PW91 predicts that InGaNSb (space group R3m, No. 160) (remark: doubtful) has a mean Fermi speed of 3.923 10⁵ m/s.
HSE06@PBE predicts that the (110) surface of C (space group Fd-3m) (5.0 Å film, hydrogen-capped) has a calculated energy band gap of 3.17 eV. Experimentally, bulk C (diamond, Fd-3m) has a band gap of 5.45 eV.
r²SCAN gives a sheet of SnGeSeTe (space group Pmc21) (1 layer) (remark: doubtful) a CBM depth below vacuum of 3.28 eV.
PBEsol predicts that Zr2VN3(10-10) surface (space group P-3m1, No. 164) (10.9-Å-thick slab) (remark: doubtful) has an average nearest-neighbor distance of 2.064 Å, a film thickness measured between the outermost atomic centers of 9.705 Å and a shortest interatomic distance d_min of 1.857 Å.
PBE predicts that A15 Nb3Ge (space group Pm-3n) (remark: doubtful) has a near-Fermi-level density of states (DOS, window half-width ≈ 0.4 eV) of 1.035 states/eV per atom.
PBE predicts that TiNbRu2 (space group P4/mmm, No. 123) has a near-Fermi-level density of states (DOS, window half-width ≈ 0.2 eV) of 0.742 states/eV per atom and a mean Fermi speed of 3.572 10⁵ m/s.
PBEsol gives an Au dopant on a Ni site (Au_Ni) (next to 8 Ni and 4 Pt) in FePtNi6 (space group P4/mmm, No. 123) (with 16.7% gold) a near-Fermi-level density of states (DOS, window half-width ≈ 0.4 eV) of 1.105 states/eV per atom, a spin polarisation in the vicinity of the Fermi level of -44.58 %, a net magnetic moment of the simulation cell (spin only) of 5.936 Bohr magnetons and a highest spin moment of any atom of 2.833 Bohr magnetons.
LDA predicts that LaAl2Pb2 (space group P-3m1, No. 164) has a near-Fermi-level density of states (DOS, window half-width ≈ 0.2 eV) of 0.364 states/eV per atom.
TPSS gives hexagonal TiB2 a near-Fermi-level density of states (DOS, window half-width ≈ 0.4 eV) of 0.127 states/eV per atom.
PBEsol gives the (110) surface of chalcopyrite CuGaSe2 (space group I-42d) (7.9 Å film) an average nearest-neighbor distance of 2.362 Å, a film thickness measured between the outermost atomic centers of 6.670 Å and a shortest interatomic distance d_min of 2.309 Å.
PBE gives an As dopant on a Se site (As_Se) (next to 4 Zn) in ordered Zn0.5Cd0.5Se (space group P3m1, No. 156) (with 6.25% arsenic) a calculated largest gap near EF of 0.567 eV and a calculated energy of the lowest unoccupied state relative to the highest occupied state of 0.000 eV. When undoped Zn0.5Cd0.5Se (alloy, F-43m) is measured, the band gap is 2.1 eV (experimental value quoted from Adachi's 2009 compilation).
PBEsol gives ordered Sc0.6In0.2Al0.2N (space group Imm2, No. 44) an average volume per atom of 10.9 Å³ per atom.
PBEsol gives ordered Hf0.25Zr0.25Ti0.5O2 (space group Pm, No. 6) an a-axis length of 6.213 Å, a b of 3.882 Å and a lattice parameter c of 9.245 Å.
PBE+D3(BJ) gives a 2D sheet of 3R-MoS2 (space group R3m, No. 160) (N = 4 layers) (remark: doubtful) a CBM depth below vacuum of 4.20 eV. When MoS2 (P63/mmc) is measured, the electron affinity is 4 eV.
PBE predicts that YSc2AlN4 (space group P2/m, No. 10) has an average distance between Sc and its 6 nearest neighbours of 2.270 Å and an average distance between Al and its 6 nearest neighbours of 2.232 Å.
PBE gives ordered AlP0.25As0.75 (space group Cm, No. 8) an average volume per atom of 22.8 Å³ per atom.
PBE predicts that a neutral Sb vacancy in AlSb (space group Cmc21) (under +1.2% of biaxial strain in the (11-20) plane, 32-atom cell, Al-rich) has a defect formation energy of 3.25 eV.
AM05 predicts that ScVMnCo(110) surface (space group P4mm, No. 99) (8.3-Å-thick slab) (remark: doubtful: it includes the strain energy of another functional's geometry) has a specific surface energy of 2.35 J m⁻².
PBE predicts that HgAg3(111) surface (space group Pm-3m, No. 221) (7.1-Å-thick slab) has a near-Fermi-level density of states (DOS, window half-width ≈ 0.2 eV) of 0.274 states/eV per atom.
PBE predicts that pyrite-type NiAs2 (space group Pa-3) has an a-axis length of 5.804 Å. In experiments on it, a = 5.77 Å (diffraction).
PBEsol gives a Cl dopant on an O site (Cl_O) in NiO (space group R-3m, No. 166) (1-in-14 replacement) an a-axis length of 2.961 Å, a lattice parameter c of 7.170 Å, a ⟨dNN⟩ (dopant site, 6-fold coordination) of 2.239 Å and a volumetric strain based on volume per atom of 3.837 %.
PBEsol predicts that a neutral Ni antisite on the Mo site (Ni_Mo) in NiMoP2 (space group P6_3/mmc, No. 194) (calculated in a cell of 32 atoms) has a near-Fermi-level density of states (DOS, window half-width ≈ 0.4 eV) of 0.388 states/eV per atom.
GLLB-SC gives a 2D sheet of ordered InSe0.5S0.5 (space group P3m1, No. 156) (N = 3 layers) a hole conductivity effective mass (directional harmonic mean) of 2.143 mₑ.
PBEsol gives a neutral Pb vacancy defect (Vac_Pb) (next to 4 S and 2 Te) in ordered PbS0.8Te0.2 (space group I4/m, No. 87) (30-site supercell, all Δμ = 0 relative to the elemental phases) a defect formation energy of 1.83 eV.